Simulation summary

Compound, Symmetry, Case, measured, Theory, Remark, Result
tetragonal ordered Zr0.5Ti0.5PdCuAl, "P-4m2, tetragonal", -, -, DFT-r2SCAN, -, lattice constant a 4.369 Å; cell length c 6.299 Å
trigonal CsMnInCl6, "P312, trigonal", "(11-20)-oriented surface, slab thickness = 13.1 Å", -, optB88-vdW, doubtful: it includes the strain energy of another functional's geometry, surface energy per unit area 0.29 J/m²
monoclinic WSSe, "Pm, monoclinic", "2D sheet, 1 ML", -, GLLB-SC, -, directionally averaged hole effective mass (harmonic mean) 0.412 m_e
MgMnP, P4/nmm, "(100) surface, 9.3 Å film", -, DFT-r2SCAN, -, surface energy per unit area 1.14 J/m²
monoclinic Sc3BiS6, "P21/m, monoclinic", -, -, PET-OMat-S (machine-learned potential), -, ΔH_f -1.48 eV atom⁻¹
monoclinic ordered Al1.5Ga2.5C3, "Pm, monoclinic", -, -, DFT-r2SCAN, -, power reflection coefficient at 589 nm 28.61 %; index of refraction n for 589 nm light 3.300; k at 589 nm 0.045; index of refraction n for 193 nm light 2.451; k at 193 nm 1.987
monoclinic InBiO4, "P2/c, monoclinic", "In-site Ga, substitution level 1/4", -, DFT-r2SCAN, -, lattice constant a 4.876 Å; lattice parameter b 5.829 Å; cell length c 5.343 Å; average distance from the dopant site to its 6 nearest neighbors 2.024 Å; per-atom volume change ΔV/V_0 -3.096 %
trigonal ordered W0.5Mo0.5Ru3, "P-3m1, trigonal", -, -, PET-OMAD-S (machine-learned potential), -, ΔH_f -0.08 eV atom⁻¹
K2CdGeSe4, I-42m, "(100) surface, 11.9 Å film", -, DFT-HSE06, -, theoretical band gap 2.94 eV
TiAs, P213, "(001) surface, 12.5 Å film", "bulk TiAs (P63/mmc): band gap 0 eV (metallic, no gap)", r2SCAN-L, -, theoretical band gap 0.00 eV
InGaAl4As6, Cm, -, -, DFT-PBEsol, -, theoretical band gap 1.16 eV
rhombohedral HgSnBi2, "R-3m, rhombohedral", -, -, PET-OMat-S (machine-learned potential), doubtful: it relaxed to a cell whose proportions differ from the given one's by over 8%; without LO-TO splitting, highest-frequency Γ mode without LO–TO splitting 104 cm⁻¹
Ti5TaAl2C4, P-3m1, "neutral Ta vacancy, 48-atom cell, from the pure elements", -, SevenNet-l3i5 (machine-learned potential), -, E_f 5.53 eV
monoclinic V3CrMn, "C2/c, monoclinic", "Mn-site Cu, substitution level 1/6", -, WC, -, electronic density of states near the Fermi level (within about 0.4 eV) 0.768 states/eV per atom
tetragonal Ag4Al, "I4/m, tetragonal", "(101)-oriented surface, slab thickness = 10.2 Å", -, TASK, doubtful, electronic density of states near the Fermi level (within about 0.2 eV) 0.300 states/eV per atom
triclinic Pt2Pd4GeSi2, "P1, triclinic", "Pt-site Cu (3-fold site), substitution level 1/6", -, DFT-PBEsol, -, electronic density of states near the Fermi level (within about 0.4 eV) 0.178 states/eV per atom
triclinic Co2Pt3NiCuAu, "P-1, triclinic", -, -, DFT-r2SCAN, doubtful: it includes the strain energy of another functional's geometry, "E_mix (ref. Co2Pt3NiCu2 and Co2Pt3NiAu2, both C2/m) 0.521 meV atom⁻¹"
rock-salt gallium telluride, "Fm-3m, cubic", "(110)-oriented surface, slab thickness = 10.2 Å", -, DFT-HSE06, -, electronic density of states near the Fermi level (within about 0.2 eV) 0.340 states/eV per atom
trigonal Cr3Fe3GeAs2, "P31m, trigonal", "Fe-site Mn, substitution level 1/9", -, HSE12s, doubtful: the cell isn't fully relaxed, electronic density of states near the Fermi level (within about 0.4 eV) 0.232 states/eV per atom; spin polarisation in the vicinity of the Fermi level 57.14 %; total magnetization of the cell 67 Bohr magnetons; max. atomic spin moment m_s 4.309 Bohr magnetons
tetragonal HfCuGeSi, "P4/nmm, tetragonal", "neutral native Hf interstitial, relative to the pure elements, supercell of 32 atoms", -, DFT-HSE06, doubtful: it includes the strain energy of another functional's geometry, E_f 3.22 eV
orthorhombic Mg2Pt3Al, "Cmmm, orthorhombic", "(010)-oriented surface, slab thickness = 18.5 Å", -, SevenNet-0 (machine-learned potential), -, surface energy per unit area 1.33 J/m²
cubic WAl12, "Im-3, cubic", "W-site La, substitution level 1/4", -, DFT-PBEsol, -, substitution energy E_sub 3.38 eV
monoclinic ZnN2H4Te, "P21, monoclinic", "neutral H vacancy (site 1 of 4), 32 atoms/cell", -, DFT-PBEsol, doubtful: the result may have an error that comes from the set-up or the analysis, max. atomic spin moment m_s 0.211 Bohr magnetons
RuIn2, P4/mmm, "neutral In interstitial, 24-atom cell", -, DFT-PBEsol, -, electronic density of states near the Fermi level (within about 0.4 eV) 0.544 states/eV per atom